Relaxed structures from a DFT study of Se on O's site in LiNbO3 (R3c)

They can include metastable forms and reference structures, such as a clean host or a free molecule. Learned potentials proposed many of the starting structures, and made any amorphous part.

A periodic cell (Li16Nb16O47Se), relaxed in r2SCAN with forces of up to 0.34 eV/Å left:
80
Lattice="-5.1376 -8.8986 0 -10.2753 0 0 -5.1376 -2.9662 -9.2559" pbc="T T T"
Li -12.815 -7.436 -9.213
Li -7.728 -7.418 -9.24
Li -10.267 -2.969 -9.237
Nb -17.95 -10.384 -8.561
Nb -15.434 -6.038 -8.597
Nb -10.27 -5.924 -8.556
Nb -12.809 -10.412 -8.54
O -12.174 -8.789 -7.751
O -14.624 -4.451 -7.801
O -6.682 -2.943 -7.803
O -9.329 -10.629 -7.718
O -14.438 -7.312 -7.657
O -9.265 -7.311 -7.688
O -11.935 -6.134 -7.666
O -6.811 -6.105 -7.675
O -9.585 -4.402 -7.674
O -11.817 -2.873 -7.695
O -14.49 -10.569 -7.644
O -17.284 -8.848 -7.648
Li -10.187 -8.927 -7.171
Li -12.733 -4.515 -6.965
Li -15.386 -8.903 -6.897
Li -7.726 -4.463 -6.944
Nb -5.001 -3.259 -6.359
Nb -10.304 -2.963 -6.253
Nb -12.803 -7.423 -6.195
Nb -7.732 -7.422 -6.228
Se -11.316 -10.3 -5.464
O -13.541 -5.856 -5.384
O -8.404 -5.879 -5.357
O -6.105 -4.452 -5.385
O -11.289 -4.335 -5.365
O -8.644 -3.234 -5.367
O -13.692 -3.139 -5.367
O -16.077 -10.332 -5.326
O -8.694 -8.753 -5.311
O -13.897 -8.728 -5.327
O -16.327 -7.585 -5.329
O -11.191 -7.446 -5.243
Li -15.386 -5.964 -4.596
Li -10.251 -5.866 -4.611
Li -2.6 -1.489 -4.616
Li -8.223 -1.605 -4.495
Nb -15.461 -8.828 -3.902
Nb -12.821 -4.457 -3.912
Nb -7.703 -4.472 -3.923
Nb -10.232 -8.821 -3.789
O -4.245 -4.617 -3.052
O -6.843 -9.046 -3.023
O -14.715 -7.323 -3.034
O -9.493 -7.222 -3.038
O -11.851 -5.803 -3.017
O -6.707 -5.813 -3.025
O -9.382 -4.582 -3.039
O -12.167 -2.897 -3.048
O -7.074 -2.908 -3.04
O -4.136 -1.352 -3.013
O -9.312 -1.309 -3.008
O -11.874 -8.986 -2.884
Li -5.143 -2.95 -2.358
Li -12.847 -7.395 -2.267
Li -7.667 -7.386 -2.253
Li -10.281 -2.934 -2.321
Nb -10.228 -5.934 -1.611
Nb -5.124 -5.907 -1.605
Nb -7.708 -1.492 -1.588
Nb -2.563 -1.482 -1.587
O -10.978 -4.37 -0.752
O -11.156 -1.668 -0.76
O -13.519 -8.836 -0.735
O -8.403 -8.827 -0.733
O -11.231 -7.278 -0.724
O -6.118 -7.279 -0.743
O -13.725 -6.103 -0.711
O -8.588 -6.106 -0.709
O -5.817 -4.38 -0.733
O -8.683 -2.876 -0.744
O -3.552 -2.854 -0.722
O -6.026 -1.676 -0.708
Li -15.404 -8.908 -0.047

A periodic cell (Li16Nb16O47Se, charge +2), relaxed in r2SCAN with forces of up to 0.25 eV/Å left:
80
Lattice="-5.1376 -8.8986 0 -10.2753 0 0 -5.1376 -2.9662 -9.2559" pbc="T T T"
Li -10.343 -3.005 -9.254
Nb -12.87 -10.603 -8.646
Nb -17.95 -10.363 -8.571
Nb -15.412 -6.074 -8.623
Nb -10.253 -5.924 -8.586
O -6.669 -3.027 -7.861
O -14.547 -4.493 -7.802
O -9.349 -10.63 -7.698
O -14.36 -7.35 -7.697
O -9.199 -7.265 -7.731
O -11.928 -6.289 -7.688
O -6.757 -6.097 -7.655
O -9.634 -4.403 -7.678
O -11.829 -2.863 -7.715
O -14.468 -10.574 -7.62
O -17.283 -8.854 -7.637
O -11.9 -9.227 -7.171
Li -9.991 -8.888 -7.157
Li -12.656 -4.548 -7.043
Li -15.37 -8.92 -6.905
Li -7.746 -4.474 -6.927
Nb -4.938 -3.289 -6.458
Nb -12.863 -7.35 -6.158
Nb -7.708 -7.39 -6.238
Nb -10.35 -2.943 -6.246
Se -11.544 -10.25 -5.667
O -8.774 -8.725 -5.394
O -8.376 -5.852 -5.353
O -11.348 -4.338 -5.396
O -6.102 -4.314 -5.38
O -8.709 -3.251 -5.351
O -16.105 -10.311 -5.326
O -13.92 -8.704 -5.318
O -16.33 -7.553 -5.321
O -13.589 -5.822 -5.348
O -13.743 -3.095 -5.339
O -11.227 -7.435 -5.208
Li -7.786 -10.337 -4.677
Li -5.164 -5.905 -4.552
Li -10.257 -5.817 -4.63
Li -8.312 -1.632 -4.453
Nb -15.482 -8.801 -3.897
Nb -12.825 -4.456 -3.904
Nb -7.711 -4.438 -3.926
Nb -10.257 -8.751 -3.848
O -7.06 -2.808 -3.153
O -12.146 -2.877 -3.055
O -4.19 -1.337 -3.12
O -6.881 -9.019 -3.02
O -14.74 -7.31 -3.01
O -9.48 -7.246 -2.99
O -11.834 -5.767 -2.999
O -6.697 -5.773 -3.042
O -9.359 -4.594 -3
O -4.239 -4.605 -3.037
O -9.362 -1.284 -2.995
O -11.892 -8.99 -2.942
Li -5.166 -2.93 -2.385
Li -12.846 -7.375 -2.288
Li -7.631 -7.354 -2.324
Li -10.253 -2.936 -2.335
Nb -2.548 -1.537 -1.679
Nb -10.193 -5.939 -1.574
Nb -5.123 -5.883 -1.599
Nb -7.718 -1.45 -1.622
O -13.522 -8.807 -0.751
O -8.716 -2.853 -0.8
O -3.595 -2.839 -0.777
O -8.449 -8.86 -0.734
O -11.232 -7.273 -0.723
O -6.159 -7.234 -0.705
O -13.738 -6.087 -0.692
O -10.983 -4.384 -0.735
O -5.85 -4.369 -0.749
O -11.205 -1.682 -0.744
O -6.069 -1.679 -0.705
O -8.572 -6.064 -0.591
Li -15.409 -8.89 -0.141
Li -7.697 -4.341 -0.076
Li -2.601 -4.44 -0.002

A periodic cell (Li16Nb16O47Se, charge +4), relaxed in r2SCAN with forces of up to 0.40 eV/Å left:
80
Lattice="-5.1376 -8.8986 0 -10.2753 0 0 -5.1376 -2.9662 -9.2559" pbc="T T T"
Li -12.787 -7.438 -9.249
Li -10.243 -2.982 -9.206
Nb -17.794 -10.371 -8.631
Nb -15.405 -6.057 -8.635
Nb -12.901 -10.438 -8.521
Li -10.439 -8.575 -8.474
Nb -10.283 -5.834 -8.546
O -12.242 -8.821 -7.696
O -9.22 -7.228 -7.723
O -14.59 -4.511 -7.652
O -9.299 -10.679 -7.55
O -14.548 -10.565 -7.617
O -17.338 -8.854 -7.625
O -14.47 -7.306 -7.592
O -11.9 -6.179 -7.607
O -6.787 -6.007 -7.579
O -9.577 -4.347 -7.632
O -11.831 -2.869 -7.645
O -6.661 -2.764 -7.499
Li -15.443 -8.938 -6.853
Li -12.692 -4.528 -6.925
Li -7.765 -4.339 -6.884
Se -10.123 -9.472 -6.404
Nb -5.02 -3.362 -6.355
Nb -7.652 -7.242 -6.336
Nb -12.891 -7.463 -6.207
Nb -10.305 -2.963 -6.193
O -8.77 -8.898 -5.377
O -16.125 -10.333 -5.301
O -13.871 -8.814 -5.325
O -11.178 -7.814 -5.256
O -16.376 -7.627 -5.325
O -13.495 -5.916 -5.318
O -8.461 -5.917 -5.287
O -6.154 -4.405 -5.287
O -11.304 -4.338 -5.329
O -13.781 -3.155 -5.266
O -8.615 -3.179 -5.309
Li -10.33 -5.934 -4.689
Li -15.392 -6.014 -4.6
Li -2.583 -1.546 -4.555
Li -7.942 -1.519 -4.465
Nb -15.481 -8.92 -3.901
Nb -12.816 -4.465 -3.876
Nb -7.73 -4.439 -3.881
Nb -10.247 -8.799 -3.657
O -14.751 -7.362 -3.056
O -11.968 -9.107 -2.983
O -6.861 -9.082 -3.004
O -11.842 -5.854 -3.015
O -6.771 -5.828 -3
O -9.425 -4.61 -2.97
O -4.246 -4.644 -3.032
O -12.159 -2.919 -2.985
O -7.046 -2.9 -3.031
O -4.182 -1.39 -3.023
O -9.297 -1.341 -2.991
O -9.488 -7.317 -2.914
Li -12.884 -7.42 -2.357
Li -10.285 -2.91 -2.4
Li -5.138 -2.988 -2.287
Li -7.65 -7.425 -2.204
Nb -5.154 -5.943 -1.72
Nb -10.242 -5.848 -1.598
Nb -7.745 -1.492 -1.554
Nb -2.544 -1.504 -1.566
O -13.545 -8.876 -0.654
O -8.373 -8.834 -0.676
O -11.256 -7.312 -0.736
O -5.773 -4.428 -0.679
O -8.727 -2.914 -0.703
O -3.578 -2.827 -0.723
O -6.055 -1.658 -0.692
O -11.161 -1.645 -0.658
O -6.144 -7.221 -0.641
O -13.841 -6.175 -0.627
O -8.66 -6.091 -0.638
O -11.08 -4.406 -0.644
Li -15.425 -8.843 -0.137
Li -2.723 -4.474 -0.074

A periodic cell (Li16Nb16O47Se, charge -1, atomic moments summing to 0.9 μB), relaxed in r2SCAN with forces of up to 0.34 eV/Å left:
80
Lattice="-5.1376 -8.8986 0 -10.2753 0 0 -5.1376 -2.9662 -9.2559" pbc="T T T"
Li -12.82 -7.42 -9.221
Li -7.72 -7.424 -9.238
Nb -17.943 -10.42 -8.617
Nb -15.401 -6.059 -8.637
Nb -10.275 -5.923 -8.557
Nb -12.821 -10.403 -8.546
O -6.698 -2.928 -7.811
O -9.347 -10.62 -7.691
O -12.159 -8.794 -7.744
O -14.425 -7.335 -7.664
O -9.283 -7.317 -7.695
O -11.942 -6.132 -7.667
O -6.813 -6.114 -7.658
O -14.68 -4.466 -7.74
O -9.578 -4.407 -7.677
O -11.825 -2.899 -7.703
O -14.498 -10.565 -7.647
O -17.318 -8.881 -7.614
Li -10.185 -8.951 -7.151
Li -12.771 -4.529 -6.966
Li -7.697 -4.463 -6.951
Li -15.4 -8.909 -6.905
Nb -4.97 -3.185 -6.382
Nb -7.697 -7.414 -6.294
Nb -10.325 -2.972 -6.264
Nb -12.808 -7.428 -6.194
Se -11.388 -10.303 -5.427
O -13.545 -5.859 -5.384
O -6.112 -4.391 -5.366
O -11.29 -4.347 -5.364
O -8.665 -3.247 -5.383
O -13.67 -3.128 -5.359
O -16.072 -10.338 -5.324
O -13.909 -8.725 -5.323
O -8.712 -8.729 -5.29
O -16.32 -7.584 -5.331
O -8.413 -5.89 -5.348
O -11.199 -7.428 -5.247
Li -7.725 -10.366 -4.62
Li -15.391 -5.937 -4.632
Li -10.244 -5.871 -4.601
Li -8.299 -1.639 -4.498
Nb -7.681 -4.513 -3.985
Nb -15.468 -8.809 -3.899
Nb -12.827 -4.451 -3.911
Nb -10.193 -8.847 -3.843
O -4.248 -4.608 -3.051
O -6.853 -9.043 -3.027
O -14.703 -7.316 -3.031
O -9.526 -7.251 -3.007
O -11.864 -5.802 -3.025
O -6.697 -5.831 -3.03
O -9.389 -4.583 -3.03
O -12.155 -2.899 -3.043
O -7.122 -2.921 -3.01
O -4.128 -1.377 -3.021
O -9.328 -1.294 -3.006
O -11.854 -8.976 -2.856
Li -5.172 -2.959 -2.37
Li -12.824 -7.397 -2.271
Li -7.689 -7.389 -2.258
Li -10.266 -2.933 -2.322
Nb -10.205 -5.9 -1.652
Nb -5.134 -5.907 -1.606
Nb -7.663 -1.477 -1.648
Nb -2.568 -1.491 -1.585
O -11.167 -1.658 -0.757
O -13.536 -8.832 -0.72
O -8.41 -8.829 -0.74
O -6.117 -7.285 -0.744
O -11.245 -7.233 -0.691
O -13.741 -6.094 -0.708
O -8.575 -6.098 -0.715
O -11.015 -4.371 -0.748
O -5.828 -4.378 -0.737
O -3.546 -2.862 -0.715
O -8.698 -2.824 -0.705
O -6.008 -1.683 -0.713
Li -10.274 -8.887 -0.018
Li -10.262 -0.023 -0.039

A periodic cell (Li16Nb16O47Se, charge +1, atomic moments summing to 0.7 μB), relaxed in r2SCAN with forces of up to 0.16 eV/Å left:
80
Lattice="-5.1376 -8.8986 0 -10.2753 0 0 -5.1376 -2.9662 -9.2559" pbc="T T T"
Li -10.275 -2.966 -9.252
Li -12.823 -7.381 -9.241
Nb -17.974 -10.375 -8.561
Nb -15.436 -6.059 -8.633
Nb -10.269 -5.919 -8.581
Nb -12.807 -10.434 -8.536
O -14.571 -4.475 -7.83
O -6.666 -2.961 -7.808
O -9.366 -10.604 -7.674
O -14.406 -7.323 -7.693
O -9.241 -7.285 -7.709
O -11.934 -6.186 -7.68
O -6.784 -6.099 -7.669
O -9.61 -4.399 -7.69
O -11.846 -2.87 -7.703
O -14.488 -10.584 -7.649
O -17.291 -8.856 -7.644
O -12.096 -8.914 -7.587
Li -10.145 -8.881 -7.15
Li -12.696 -4.543 -7.003
Li -15.381 -8.91 -6.914
Li -7.742 -4.448 -6.949
Nb -4.951 -3.31 -6.439
Nb -10.336 -2.963 -6.271
Nb -12.834 -7.4 -6.198
Nb -7.732 -7.411 -6.244
Se -11.406 -10.369 -5.396
O -8.742 -8.745 -5.35
O -13.555 -5.85 -5.377
O -8.393 -5.871 -5.354
O -6.093 -4.39 -5.397
O -11.313 -4.345 -5.383
O -8.674 -3.26 -5.387
O -13.711 -3.13 -5.366
O -16.075 -10.33 -5.329
O -13.915 -8.72 -5.343
O -16.335 -7.568 -5.336
O -11.201 -7.506 -5.25
Li -7.755 -10.369 -4.628
Li -10.271 -5.858 -4.634
Li -5.123 -5.935 -4.579
Li -8.366 -1.612 -4.545
Nb -15.484 -8.802 -3.907
Nb -12.817 -4.451 -3.907
Nb -7.725 -4.462 -3.929
Nb -10.221 -8.763 -3.791
O -12.168 -2.889 -3.053
O -7.056 -2.847 -3.122
O -4.159 -1.341 -3.052
O -6.869 -9.039 -3.037
O -14.728 -7.313 -3.032
O -9.465 -7.202 -3.014
O -11.834 -5.794 -3.021
O -6.707 -5.788 -3.04
O -9.374 -4.566 -3.019
O -4.241 -4.616 -3.049
O -9.331 -1.282 -3.012
O -11.857 -8.96 -2.886
Li -5.145 -2.944 -2.369
Li -12.849 -7.372 -2.281
Li -10.286 -2.913 -2.335
Li -7.643 -7.376 -2.243
Nb -10.218 -5.935 -1.59
Nb -5.132 -5.893 -1.609
Nb -7.717 -1.468 -1.614
Nb -2.572 -1.478 -1.605
O -6.142 -7.27 -0.752
O -10.995 -4.369 -0.755
O -8.692 -2.868 -0.79
O -3.574 -2.849 -0.75
O -11.174 -1.669 -0.758
O -13.527 -8.822 -0.736
O -8.409 -8.829 -0.74
O -11.239 -7.26 -0.71
O -13.743 -6.101 -0.7
O -8.589 -6.078 -0.655
O -5.843 -4.377 -0.74
O -6.047 -1.675 -0.72
Li -15.424 -8.896 -0.116
Li -2.607 -4.443 -0.009

A periodic cell (Li16Nb16O47Se, charge +3, atomic moments summing to 0.8 μB), relaxed in r2SCAN with forces of up to 0.23 eV/Å left:
80
Lattice="-5.1376 -8.8986 0 -10.2753 0 0 -5.1376 -2.9662 -9.2559" pbc="T T T"
Li -7.753 -7.404 -9.245
Nb -12.943 -10.579 -8.712
Nb -17.931 -10.356 -8.585
Nb -15.42 -6.064 -8.606
Nb -10.254 -5.918 -8.586
O -14.525 -4.499 -7.769
O -6.687 -2.947 -7.756
O -9.343 -10.629 -7.698
O -14.369 -7.344 -7.682
O -9.193 -7.26 -7.731
O -11.92 -6.295 -7.674
O -9.638 -4.395 -7.68
O -11.826 -2.859 -7.71
O -14.48 -10.554 -7.62
O -17.283 -8.851 -7.635
O -6.752 -6.092 -7.624
O -11.934 -9.188 -7.251
Li -10.005 -8.874 -7.217
Li -12.623 -4.559 -7.058
Li -15.384 -8.914 -6.886
Li -7.752 -4.464 -6.914
Nb -4.859 -3.264 -6.464
Nb -7.723 -7.402 -6.239
Nb -12.885 -7.339 -6.158
Nb -10.358 -2.948 -6.241
Se -11.705 -10.307 -5.857
O -8.817 -8.762 -5.411
O -11.329 -4.352 -5.386
O -6.082 -4.223 -5.367
O -8.691 -3.244 -5.363
O -16.093 -10.317 -5.312
O -13.924 -8.699 -5.315
O -16.349 -7.563 -5.315
O -8.377 -5.865 -5.346
O -13.579 -5.812 -5.336
O -13.691 -3.079 -5.319
O -11.235 -7.55 -5.22
Li -7.758 -10.322 -4.666
Li -10.269 -5.845 -4.653
Li -5.168 -5.889 -4.554
Li -8.341 -1.629 -4.416
Nb -15.492 -8.795 -3.886
Nb -12.814 -4.457 -3.889
Nb -7.707 -4.441 -3.932
Nb -10.203 -8.744 -3.827
O -6.676 -5.764 -3.058
O -7.086 -2.815 -3.144
O -4.17 -1.356 -3.116
O -11.886 -9.052 -3.014
O -6.889 -9.023 -3.012
O -14.735 -7.304 -3.013
O -9.469 -7.287 -2.95
O -11.813 -5.789 -3.009
O -9.358 -4.621 -2.997
O -4.217 -4.6 -3.026
O -12.112 -2.891 -3.021
O -9.376 -1.274 -2.97
Li -5.173 -2.933 -2.389
Li -12.835 -7.407 -2.324
Li -7.604 -7.342 -2.348
Li -10.224 -2.937 -2.324
Nb -2.53 -1.561 -1.678
Nb -10.222 -5.908 -1.576
Nb -5.122 -5.89 -1.594
Nb -7.716 -1.456 -1.623
O -13.499 -8.797 -0.761
O -8.73 -2.844 -0.786
O -3.585 -2.837 -0.767
O -8.468 -8.872 -0.724
O -11.227 -7.274 -0.728
O -6.169 -7.243 -0.718
O -13.74 -6.088 -0.682
O -10.998 -4.375 -0.719
O -5.844 -4.374 -0.744
O -11.209 -1.651 -0.688
O -6.067 -1.689 -0.709
O -8.578 -6.051 -0.595
Li -15.386 -8.86 -0.156
Li -7.689 -4.338 -0.075
Li -5.227 -0.057 -0.002

A periodic cell (Li16Nb16O47Se, charge +4), relaxed in r2SCAN with forces of up to 0.40 eV/Å left:
80
Lattice="-5.1376 -8.8986 0 -10.2753 0 0 -5.1376 -2.9662 -9.2559" pbc="T T T"
Li -10.282 -2.991 -9.185
Nb -15.443 -6.04 -8.668
Nb -17.882 -10.395 -8.569
Nb -12.908 -10.453 -8.531
Li -10.253 -8.785 -8.508
Nb -10.287 -5.879 -8.532
O -9.209 -7.249 -7.719
O -14.566 -10.591 -7.628
O -9.372 -10.647 -7.615
O -17.352 -8.87 -7.605
O -12.233 -8.866 -7.645
O -14.496 -7.33 -7.599
O -11.92 -6.204 -7.603
O -6.787 -6.024 -7.583
O -14.584 -4.539 -7.632
O -9.601 -4.378 -7.617
O -11.854 -2.882 -7.638
O -6.688 -2.787 -7.531
Li -15.481 -8.977 -6.869
Li -12.682 -4.536 -6.924
Li -7.764 -4.352 -6.872
Nb -5.003 -3.313 -6.406
Se -10.302 -9.25 -6.274
Nb -13.013 -7.441 -6.258
Nb -7.651 -7.256 -6.318
Nb -10.308 -2.966 -6.199
O -16.134 -10.334 -5.309
O -13.88 -8.826 -5.319
O -8.809 -8.828 -5.329
O -11.178 -7.814 -5.286
O -16.372 -7.623 -5.314
O -13.517 -5.914 -5.308
O -8.449 -5.894 -5.305
O -11.318 -4.341 -5.33
O -6.156 -4.329 -5.313
O -8.631 -3.165 -5.298
O -13.786 -3.13 -5.28
Li -10.318 -5.915 -4.662
Li -5.157 -5.971 -4.612
Li -2.6 -1.518 -4.591
Li -7.931 -1.508 -4.455
Nb -15.483 -8.936 -3.887
Nb -12.818 -4.454 -3.877
Nb -7.743 -4.43 -3.888
Nb -10.255 -8.835 -3.61
O -11.993 -9.112 -2.987
O -6.873 -9.094 -3.003
O -14.75 -7.383 -3.046
O -11.851 -5.846 -3.021
O -6.76 -5.832 -3.04
O -9.417 -4.636 -2.974
O -4.258 -4.64 -3.045
O -12.16 -2.921 -2.974
O -7.042 -2.901 -3.019
O -9.309 -1.366 -2.988
O -4.191 -1.421 -2.995
O -9.502 -7.326 -2.9
Li -10.281 -2.955 -2.433
Li -12.898 -7.42 -2.294
Li -5.173 -3.001 -2.281
Li -7.648 -7.426 -2.226
Nb -5.168 -5.939 -1.747
Nb -10.265 -5.896 -1.572
Nb -2.559 -1.516 -1.559
Nb -7.748 -1.509 -1.543
O -13.552 -8.887 -0.67
O -8.398 -8.85 -0.685
O -11.295 -7.304 -0.717
O -6.171 -7.221 -0.667
O -5.768 -4.453 -0.663
O -11.085 -4.4 -0.66
O -8.727 -2.93 -0.694
O -3.571 -2.838 -0.708
O -6.061 -1.681 -0.682
O -13.855 -6.184 -0.644
O -8.67 -6.083 -0.618
O -11.159 -1.635 -0.637
Li -5.153 -8.815 -0.158
Li -2.717 -4.495 -0.073
Li -7.638 -4.49 -0.004

A periodic cell (Li16Nb16O47Se, charge +2), relaxed in r2SCAN with forces of up to 0.24 eV/Å left:
80
Lattice="-5.1376 -8.8986 0 -10.2753 0 0 -5.1376 -2.9662 -9.2559" pbc="T T T"
Nb -15.434 -6.047 -8.649
Nb -10.283 -5.928 -8.613
Nb -18.039 -10.374 -8.517
Nb -12.806 -10.411 -8.5
O -14.572 -4.471 -7.814
O -14.374 -7.307 -7.726
O -9.241 -7.283 -7.708
O -11.921 -6.191 -7.675
O -6.771 -6.127 -7.665
O -9.622 -4.393 -7.747
O -11.887 -2.882 -7.704
O -6.643 -2.93 -7.744
O -14.483 -10.589 -7.633
O -9.391 -10.544 -7.553
O -17.272 -8.873 -7.614
O -12.093 -8.941 -7.536
Li -10.215 -8.814 -7.02
Li -12.732 -4.568 -6.98
Li -7.741 -4.426 -7.023
Li -15.355 -8.918 -6.944
Nb -4.984 -3.323 -6.426
Nb -7.731 -7.477 -6.283
Nb -10.373 -3.024 -6.316
Nb -12.839 -7.409 -6.216
O -8.686 -3.341 -5.453
O -8.764 -8.782 -5.363
O -13.967 -8.68 -5.393
O -13.519 -5.87 -5.357
O -6.079 -4.486 -5.446
O -11.325 -4.388 -5.398
O -15.992 -10.382 -5.305
O -16.365 -7.578 -5.305
O -11.182 -7.65 -5.278
O -8.429 -5.925 -5.328
O -13.73 -3.157 -5.347
Se -6.414 -1.729 -4.954
Li -8.691 -1.577 -4.864
Li -10.357 -5.925 -4.65
Li -15.361 -5.938 -4.57
Li -2.602 -1.512 -4.613
Nb -7.775 -4.587 -4.034
Nb -15.487 -8.776 -3.897
Nb -12.807 -4.441 -3.895
Nb -10.191 -8.745 -3.77
O -6.834 -2.762 -3.443
O -12.147 -2.883 -3.058
O -9.235 -1.271 -3.089
O -6.844 -9.036 -3.014
O -14.71 -7.312 -3.012
O -9.439 -7.179 -2.997
O -11.78 -5.787 -3.033
O -6.693 -5.769 -3.031
O -4.213 -4.639 -3.026
O -9.303 -4.514 -2.984
O -4.119 -1.324 -3.034
O -11.796 -8.884 -2.788
Li -5.081 -2.959 -2.361
Li -10.247 -2.88 -2.367
Li -12.83 -7.301 -2.281
Li -7.641 -7.373 -2.189
Nb -10.224 -5.942 -1.559
Nb -5.135 -5.902 -1.591
Nb -2.569 -1.478 -1.593
Nb -7.736 -1.387 -1.636
O -10.989 -4.361 -0.756
O -5.854 -4.374 -0.758
O -3.561 -2.866 -0.758
O -8.659 -2.843 -0.85
O -11.151 -1.663 -0.753
O -6.056 -1.705 -0.769
O -13.564 -8.826 -0.684
O -8.388 -8.841 -0.713
O -6.136 -7.275 -0.735
O -11.244 -7.232 -0.659
O -13.741 -6.116 -0.673
O -8.578 -6.09 -0.636
Li -5.207 -8.914 -0.113
Li -10.28 -8.906 -0.035
Li -7.704 -4.398 -0.02
Li -2.603 -4.439 -0.036

A periodic cell (Li16Nb16O47Se, charge -1, atomic moments summing to 0.9 μB), relaxed in r2SCAN with forces of up to 0.35 eV/Å left:
80
Lattice="-5.1376 -8.8986 0 -10.2753 0 0 -5.1376 -2.9662 -9.2559" pbc="T T T"
Li -12.818 -7.455 -9.228
Li -7.73 -7.396 -9.243
Nb -12.849 -10.463 -8.625
Nb -17.928 -10.393 -8.571
Nb -15.447 -6.036 -8.59
Nb -10.262 -5.946 -8.595
O -9.333 -10.656 -7.799
Li -10.32 -8.973 -7.849
O -12.276 -8.774 -7.786
O -14.623 -4.442 -7.805
O -6.708 -2.942 -7.786
O -9.286 -7.347 -7.68
O -6.824 -6.097 -7.682
O -11.834 -2.881 -7.689
O -14.525 -10.543 -7.645
O -17.291 -8.851 -7.639
O -14.469 -7.292 -7.641
O -11.94 -6.122 -7.646
O -9.616 -4.416 -7.631
Li -12.744 -4.519 -6.976
Li -7.746 -4.493 -6.95
Li -15.382 -8.886 -6.896
Nb -5.028 -3.25 -6.38
Nb -10.251 -2.943 -6.29
Nb -12.731 -7.454 -6.236
Nb -7.772 -7.451 -6.222
Se -11.214 -10.16 -5.594
O -13.542 -5.867 -5.386
O -8.399 -5.857 -5.374
O -6.106 -4.43 -5.376
O -8.606 -3.187 -5.365
O -13.72 -3.136 -5.388
O -16.11 -10.324 -5.324
O -13.89 -8.699 -5.307
O -16.337 -7.578 -5.349
O -11.282 -4.269 -5.312
O -8.626 -8.737 -5.197
O -11.185 -7.382 -5.193
Li -15.378 -5.996 -4.659
Li -10.241 -5.833 -4.623
Li -2.592 -1.515 -4.619
Li -8.063 -1.557 -4.465
Nb -15.46 -8.882 -3.97
Nb -12.824 -4.51 -3.986
Nb -7.716 -4.46 -3.933
Nb -10.242 -8.811 -3.773
O -9.397 -4.566 -3.052
O -4.268 -4.598 -3.057
O -7.048 -2.895 -3.062
O -6.842 -9.04 -3.003
O -14.754 -7.353 -3.011
O -9.498 -7.207 -3.038
O -11.872 -5.811 -3.003
O -6.741 -5.802 -3.022
O -12.231 -2.909 -3.024
O -4.186 -1.355 -2.993
O -9.305 -1.34 -3.023
O -11.914 -9.009 -2.922
Li -10.316 -2.943 -2.35
Li -12.878 -7.43 -2.285
Li -7.677 -7.389 -2.279
Li -5.15 -2.957 -2.35
Nb -5.086 -5.9 -1.692
Nb -2.52 -1.496 -1.65
Nb -10.256 -5.926 -1.623
Nb -7.733 -1.513 -1.595
O -13.51 -8.841 -0.761
O -8.432 -8.818 -0.752
O -10.999 -4.366 -0.752
O -11.142 -1.659 -0.765
O -11.232 -7.294 -0.733
O -6.112 -7.213 -0.673
O -13.73 -6.099 -0.704
O -8.613 -6.088 -0.742
O -5.811 -4.403 -0.69
O -8.689 -2.899 -0.747
O -3.558 -2.803 -0.673
O -6.049 -1.682 -0.708
Li -15.382 -8.884 -0.075
Li -5.132 -0.031 -0.003

A periodic cell (Li16Nb16O47Se, charge +4), relaxed in r2SCAN with forces of up to 0.27 eV/Å left:
80
Lattice="-5.1376 -8.8986 0 -10.2753 0 0 -5.1376 -2.9662 -9.2559" pbc="T T T"
Li -7.767 -7.406 -9.215
Li -10.366 -3.047 -9.212
Nb -13.088 -10.372 -8.915
Nb -17.927 -10.35 -8.572
Nb -15.42 -6.057 -8.575
Nb -10.238 -5.929 -8.571
O -9.357 -10.604 -7.67
O -14.376 -7.345 -7.666
O -9.19 -7.264 -7.701
O -11.911 -6.296 -7.668
O -14.539 -4.487 -7.712
O -9.642 -4.394 -7.66
O -11.845 -2.849 -7.681
O -14.488 -10.56 -7.648
O -17.277 -8.839 -7.639
O -6.753 -6.084 -7.601
O -6.795 -2.811 -7.548
O -11.997 -9.14 -7.41
Li -10.058 -8.838 -7.132
Li -12.595 -4.579 -7.076
Li -15.397 -8.913 -6.868
Li -7.781 -4.489 -6.923
Nb -4.787 -3.215 -6.422
Se -11.95 -10.49 -6.232
Nb -7.706 -7.42 -6.225
Nb -12.878 -7.35 -6.164
Nb -10.345 -2.945 -6.224
O -8.804 -8.785 -5.385
O -11.303 -4.364 -5.373
O -16.1 -10.309 -5.323
O -13.879 -8.73 -5.303
O -11.209 -7.683 -5.282
O -16.33 -7.576 -5.311
O -8.346 -5.863 -5.346
O -13.552 -5.823 -5.33
O -6.06 -4.123 -5.333
O -8.689 -3.21 -5.312
O -13.623 -3.056 -5.269
Li -10.249 -5.878 -4.751
Li -7.71 -10.277 -4.625
Li -5.155 -5.908 -4.553
Li -8.161 -1.572 -4.304
Nb -15.461 -8.832 -3.892
Nb -12.82 -4.421 -3.903
Nb -7.699 -4.437 -3.915
Nb -10.185 -8.777 -3.816
O -11.912 -9.127 -3.095
O -6.657 -5.767 -3.065
O -7.086 -2.847 -3.071
O -4.156 -1.379 -3.094
O -6.871 -9.068 -3.024
O -14.744 -7.324 -3.008
O -11.834 -5.845 -3.029
O -9.368 -4.638 -3.013
O -4.193 -4.616 -3.02
O -12.085 -2.923 -2.968
O -9.354 -1.29 -2.957
O -9.484 -7.321 -2.93
Li -7.591 -7.361 -2.53
Li -12.883 -7.48 -2.365
Li -5.167 -2.942 -2.362
Li -10.176 -2.935 -2.333
Nb -10.376 -5.874 -1.666
Nb -5.12 -5.904 -1.586
Nb -2.513 -1.565 -1.648
Nb -7.698 -1.462 -1.589
O -13.478 -8.778 -0.762
O -8.478 -8.861 -0.731
O -11.205 -7.276 -0.704
O -6.175 -7.275 -0.718
O -13.739 -6.091 -0.681
O -8.609 -5.958 -0.669
O -11.011 -4.354 -0.712
O -5.831 -4.383 -0.735
O -8.742 -2.817 -0.747
O -3.572 -2.841 -0.745
O -6.052 -1.685 -0.688
O -11.22 -1.605 -0.618
Li -15.361 -8.839 -0.211
Li -7.676 -4.283 -0.076
